Calculated properties

At the LDA level, Cu2MnSn in Fm-3m, No. 225 (parallel spins) shows a volume per atom of 13.8 Å3/atom. As measured, Cu2MnSn (Fm-3m) has a volume of 14.72 Å³/atom (diffraction).
At the HSE06+D3 level, CO2 (carbon dioxide) in Pbcn, No. 60 (pressure: 1.5 GPa) shows a computed lowest direct bandgap of 8.448 eV.
According to rVV10, RePtS3Se in P3m1, No. 156 has a DOS within ~0.2 eV of EF of 0.488 states/eV per atom, a spin polarisation near the Fermi level of 77.98 % and a maximum local spin moment of 0.686 Bohr magnetons.
According to MACE-MPA-0 (machine-learned potential), Sr2Ag2CoO2Se2 in I4/mmm, No. 139 (remark: without LO-TO splitting) has a highest optical phonon frequency at Γ of 358 1/cm.
At the PBEsol level, scheelite LuNbO4 in I41/a shows a computed lowest direct bandgap of 3.855 eV.
According to HSE06, Sn2SiSSe5 in P3m1, No. 156 (lattice fixed to that of Sn2GeSSe5) has a computed lowest direct bandgap of 1.292 eV.
According to r2SCAN+D3(BJ), InGeS3 in C2/m, No. 12 (pressure: 1 GPa) has a volume per atom of 21.9 Å3/atom.
According to PBEsol, YV2Ru3 in P4/mmm, No. 123 has a volume per atom of 15.1 Å3/atom.
According to LAK, TiSiO4 (titanium orthosilicate) in I-4m2, No. 119 (remark: doubtful: it includes the strain energy of another functional's geometry) has an E_f of -3.03 eV atom⁻¹.
At the PBEsol level, Cs2InH5 in P4/mmm shows an incompressibility of 17 GPa.
According to PBEsol, BaSn2Te3 in P-3m1, No. 164 (17% unlike-species pairs, P3m1 ordering) has a total energy minus that of the P-3m1 configuration in which 33% of pairs are unlike of -12.65 meV per atom.
According to HSE06, Tl2In2SbTe3 in Imm2 (remark: doubtful: it includes the strain energy of another functional's geometry) has an E_f of -0.21 eV atom⁻¹.
At the SevenNet-0 (machine-learned potential) level, Pb2MgGeS4 in Pmm2, No. 25 shows an E_f of -0.63 eV atom⁻¹.
At the HSE06 level, YNb2Al4 in I4/mmm, No. 139 shows a DOS within ~0.2 eV of EF of 0.338 states/eV per atom, a shear modulus (VRH average) of 87.48 GPa, an E_VRH of 211.9 GPa, a second-order elastic constant C11 of 217.0 GPa, a second-order elastic constant C12 of 91.10 GPa and a second-order elastic constant C13 of 59.42 GPa.
According to WC+SOC, Au2In2Sb in P-3m1 has a computed band gap of 0.00 eV.
According to WC, ordered Sc0.5In0.5N in P3m1, No. 156 (remark: doubtful: it includes the strain energy of another functional's geometry) has an E_f of -1.13 eV atom⁻¹.
At the PBEsol level, Ba6MgPbO2 in Fm-3m (+1% biaxial strain in the (001) plane) shows a volume per atom of 32.7 Å3/atom.
According to evGW@r2SCAN, HfSeTe in I2_12_12_1, No. 24 has a computed lowest direct bandgap of 3.234 eV and a median optical transition energy of 6.041 eV.
At the r²SCAN level, NaCl-type zinc(II) selenide (remark: doubtful: it includes the strain energy of another functional's geometry) shows an E_f of -0.52 eV atom⁻¹. Experimentally, ZnSe (F-43m) has a formation enthalpy of -163 kJ/mol (298 K).
At the r²SCAN level, ordered GaAs0.75Sb0.25 in R3m, No. 160 shows an E_f of -0.37 eV atom⁻¹.
At the MVS level, ScSe2 in C2/m shows a computed band gap of 0.58 eV.
According to PET-OMat-S (machine-learned potential), LaZnNb2O7Cl in P4/mmm, No. 123 has a volume per atom of 15.3 Å3/atom.
At the r²SCAN level, Ag4SiGeS6 in P1, No. 1 (remark: doubtful) shows a directional harmonic mean hole mass ⟨1/mh*⟩⁻¹ of 1.464 m_e.
At the PBEsol level, Cs2AgBiBr6 (CABB) in Fm-3m, No. 225 (pressure: 4.5 GPa) shows a lattice constant a of 10.75 Å, a density ρ of 5.683 g/cm³, a mean nearest-neighbour (NN) spacing of 2.870 Å, a shortest Cs–X distance (X in the first shell) of 3.800 Å, a longest Cs bond length in the first coordination shell of 3.800 Å and a volume change of -11.35 %. Measurements on Cs2AgBiBr6 (cubic double perovskite, Fm-3m) at ambient pressure find a = 11.27 Å (single crystal, single-crystal X-ray diffraction).
At the PBEsol+DMFT level, Y5Nb2O12 in C2/m, No. 12 ((001) biaxial strain, ε = +1%) shows a computed band gap of 0.00 eV.
At the PBEsol level, Nb3NiO8 in Cm, No. 8 (lattice fixed to that of V3NiO8) (remark: doubtful: a control may not isolate what it is meant to, or may not be quite as described) shows a net magnetic moment μ of 0.09 Bohr magnetons per atom.
At the r²SCAN level, Co4AgRu5 in P4/mmm, No. 123 ([100] axis strained uniaxially by +2%) shows a DOS within ~0.2 eV of EF of 1.235 states/eV per atom, a spin polarisation near the Fermi level of -0.19 % and a maximum local spin moment of 1.556 Bohr magnetons.
At the PBEsol level, CdLaPd2 in R-3m, No. 166 shows a volume per atom of 21.3 Å3/atom.
At the HSE06+D3 level, S (sulphur) in P3_221, No. 154 ((11-20)-plane biaxial strain: +4.5%, cell clamped out of plane) shows a computed band gap of 2.93 eV. Experimentally, unstrained S (orthorhombic, Fddd) has a band gap of 2.6 eV.
At the PET-OMAD-S (machine-learned potential) level, Y2Pd3ZnSi4 in P-4m2, No. 115 ((001) biaxial strain, ε = -2%) shows a strain energy per atom of 2.952 meV per atom and an average in-plane stress (σxx + σyy)/2 (tensile > 0) of -1.579 GPa.
At the r2SCAN+D4 level, Al5Sb3Se3 in Pmm2, No. 25 ([010] axis strained uniaxially by +1.6%) shows an effective mass of electrons of 0.25 m_e.
At the LAK level, Ti2SiGe in Pmmm shows a DOS within ~0.2 eV of EF of 0.515 states/eV per atom and an average band velocity magnitude at EF of 4.054 10⁵ m/s.